Re7B3 (P63mc): theory against experiment

Bulk modulus: calculated: r2SCAN meta-GGA 389 GPa | lab: 391 GPa (synchrotron X-ray diffraction under pressure)
Band gap: calculated: GGA-PBE 0.00 eV; GGA-PBEsol 0.00 eV; r2SCAN meta-GGA 0.00 eV | lab: 0 eV (a metal, no gap)
Density: calculated: GGA-PBEsol 18.78 g/cm³; r2SCAN meta-GGA 18.63 g/cm³; GGA-PBE 18.33 g/cm³ | lab: 18.63 g/cm³ (hexagonal, theoretical density from lattice)
Lattice constant a: calculated: r2SCAN meta-GGA 7.503 Å; GGA-PBEsol 7.486 Å | lab: 7.5 Å (hexagonal); 7.537 Å (synchrotron powder XRD); 7.504 Å (hexagonal)
Debye temperature: calculated: r2SCAN meta-GGA 421 K | lab: 359 K (hexagonal non-centrosymmetric P63mc, calorimetric, low-temperature specific heat); 440 K (hexagonal Th7Fe3-type, noncentrosymmetric, calorimetric, heat capacity)
Lattice constant c: calculated: GGA-PBEsol 4.881 Å; r2SCAN meta-GGA 4.886 Å | lab: 4.88 Å (hexagonal); 4.855 Å (synchrotron powder XRD)